compound & symmetry & functional & result & experiment \\
\hline
alpha-YSF & #129 & vdW-DF-cx & volume 15.9 Å³ per atom & YSF (P63/mmc): volume 19.75 Å³/atom (diffraction) \\
hexagonal TiRhGe & #189 & PET-MAD-S 1.6 (machine-learned potential) & formation energy -0.83 eV per atom & - \\